DFT results

DFT-r2SCAN run on α-quartz SiO2 (P3221) (remark: without LO-TO splitting) finished: highest-frequency Γ mode without LO–TO splitting = 1164 cm^-1; vs lab value: highest zone-centre phonon = 1157 cm⁻¹ (1.5 K, infrared reflectivity fit)
r²SCAN+U and HSE06 run on Ag₂MgFeF₇ weberite (remark: has imaginary modes) finished: high-frequency relative permittivity = 2.50, index of refraction (n) = 1.58, birefringence = 0.016, sub-gap reflectivity R = 0.051, α_el = 11.5 Å³ per formula unit, highest LO frequency of the IR-active modes = 601 cm^-1
DFT-r2SCAN run on Cu2Ga2TeS3 (C2) finished: strongest IR peak position = 336 cm^-1, highest infrared intensity among the vibrational modes = 429 km/mol, infrared intensity sum = 1898 km/mol, highest LO frequency of the IR-active modes = 363 cm^-1
DFT-r2SCAN run on monoclinic Ba₂BiSbO₆ finished: static k value = 30.0
DFT-r2SCAN run on Na2BaAl4Si4O16 (Iba2) finished: root-mean-square displacement of aluminum atoms along a at 298 K = 0.076 Å, rms displacement of Al along the b axis at 298 K = 0.071 Å, rms displacement of Al along c at 298 K = 0.074 Å, root-mean-square displacement of silicon atoms along a at 298 K = 0.075 Å, rms displacement of Si along the b axis at 298 K = 0.069 Å, rms displacement of Si along c at 298 K = 0.071 Å
r²SCAN+U run on MgNiF6 (R-3), at 300 K finished: lattice contribution to the thermal conductivity along a within one grain of size 100 nm = 6.7 W/(m K), lattice thermal conductivity κ_L of an individual 100 nm crystallite along the b axis = 6.7 W/(m K), c-axis κ_ph within one 100 nm crystallite = 8.8 W/(m K)
DFT-r2SCAN run on InGa₃O₆ (No. 8), at T = 300 K finished: cubic anharmonicity of the forces at classical thermal amplitudes as a percentage of the harmonic term = 15, four-phonon share of heat-carrying phonon scattering in per cent = 11, tunnelling contribution as a percentage of thermal conductivity = 9
r²SCAN + spin-orbit coupling run on CdPo (No. 216), negative charge carriers (e⁻) (remark: The undoped crystal's own electrons and holes change the coefficient by 10 μV/K or more up to 10¹⁸ per cm³ at 300 K, up to 10¹⁹ at 600 K and up to 10¹⁹ at 900 K, and the second set's often at heavier doping and lower temperature too. Those values hang on the gap, and on giving electrons and holes the same relaxation time. r2SCAN can close a real gap. HSE06 gives these bands no gap) finished: thermopower at 600 K for a doping level of 1e+18 cm⁻³ = -55 uV/K, thermopower at 600 K for a doping level of 1e+19 cm⁻³ = -92 uV/K, thermopower at 600 K for a doping level of 1e+20 cm⁻³ = -49 uV/K
HSE06 + spin-orbit coupling run on Ge₇Si₉ (No. 6) finished: largest principal value of the undoped σ/τ tensor at 600 K = 0.00080 ×10¹⁸ per Ω m s, largest principal value of the undoped σ/τ tensor at 900 K = 0.034 ×10¹⁸ per Ω m s, undoped conductivity-to-relaxation-time ratio in the second most conductive principal direction at 600 K = 0.00071 ×10¹⁸ per Ω m s, undoped conductivity-to-relaxation-time ratio in the second most conductive principal direction at 900 K = 0.030 ×10¹⁸ per Ω m s, undoped electrical conductivity normalised by relaxation time τ (third principal axis, 600 K) = 0.00052 ×10¹⁸ per Ω m s, undoped electrical conductivity normalised by relaxation time τ (third principal axis, 900 K) = 0.024 ×10¹⁸ per Ω m s
DFT-r2SCAN run on BaCa₂F₆ (No. 12), at T = 300 K finished: frequency at 50% cumulative lattice thermal conductivity for 100 nm grains = 66 cm^-1, frequency at 90% cumulative lattice thermal conductivity for 100 nm grains = 250 cm^-1
r²SCAN+rVV10 and r²SCAN run on SeS (No. 5) (remark: signs depend on the cell's orientation) finished: piezoelectric coefficient e14 = -0.17 C/m2, piezoelectric coefficient e16 = -0.01 C/m2, piezoelectric coefficient e21 = 0.04 C/m2, piezoelectric coefficient e22 = -0.11 C/m2, piezoelectric coefficient e23 = -0.10 C/m2, piezoelectric coefficient e25 = -0.13 C/m2
DFT-r2SCAN run on MgGaSb (No. 62) finished: one-dimensional rms displacement of Mg atoms at 0 K = 0.069 Å, one-dimensional rms displacement of Ga atoms at 0 K = 0.059 Å, one-dimensional rms displacement of Sb atoms at 0 K = 0.045 Å
DFT-r2SCAN run on LiNbO3-type ZnSnO₃ (No. 161) finished: maximum squared thickness-shear coupling factor = 2.4 %, maximum effective transverse piezoelectric stress constant of a clamped thin film = 0.64 C/m2, maximum energy harvesting figure of merit = 2.1 GPa
DFT-r2SCAN run on Al5As3S3 (Pmm2), at 600 K finished: phonon thermal conductivity along the a axis = 14 W/(m K), lattice thermal conductivity along [010] = 5.5 W/(m K), phonon thermal conductivity parallel to c = 8.4 W/(m K)
r²SCAN+U run on orthorhombic FeAlO₃ finished: one-dimensional rms displacement of Fe atoms at 0 K = 0.038 Å, one-dimensional rms displacement of Al atoms at 0 K = 0.043 Å, one-dimensional rms displacement of O atoms at 0 K = 0.052 Å
HSE06 + spin-orbit coupling run on CuBe₂GaSe₄ (No. 121), negative charge carriers (e⁻) finished: (PF/τ)_max (300 K, abs(S) ≥ 100 μV/K) = 7.9 ×10¹⁰ W/(m K² s), (PF/τ)_max (600 K, abs(S) ≥ 100 μV/K) = 37 ×10¹⁰ W/(m K² s)